First-principles data

At the PBE level, TaN (space group P-62m) shows an atomic volume of 11.5 Å³ per atom. In experiments on it, the volume is 11.34 Å³/atom (diffraction).